Hf2FeN (space group P63/mmc), on the lattice of Hf2GaN / r2SCAN meta-GGA / density of states within about 0.2 eV of the Fermi level: 0.540 states/eV per atom / spin polarisation near the Fermi level: 4.75 % / largest spin moment on one atom: 2.349 μB
CoFePCl (space group Pmm2, #25), same cell size and shape as FeCoPBr / r2SCAN+rVV10 / mean distance to the nearest neighbour: 2.171 Å / mean distance from the Cl site to its 4 nearest neighbours: 2.226 Å
AlNi₃ (space group I4/mmm, #139) / EAM (force field) / elastic constant C44: 65.11 GPa / Poisson's ratio (Hill average): 0.331 / longitudinal speed of sound in a polycrystal: 4.943 km/s / transverse speed of sound in a polycrystal: 2.486 km/s / elastic Debye temperature: 361.4 K [measured: AlNi3 (Pm-3m): Debye temperature = 360 K (X-ray diffraction); AlNi3 (cubic L12, Pm-3m): Poisson's ratio = 0.305 (ceramic, 300 K)]
C₄₈H₂₀Cl₄ (space group P1̄, #2) / r2SCAN+D3(BJ) / lattice constant b: 14.01 Å / lattice constant c: 14.70 Å / density: 1.643 g/cm³ / mean distance to the nearest neighbour: 1.241 Å / shortest distance from H to its first shell of neighbours: 1.075 Å / longest distance from H to its first shell of neighbours: 1.084 Å [measured: a = 4.074, b = 14.151, c = 14.771 Å (single crystal, 200 K, single-crystal X-ray diffraction, on the paper's own axes)]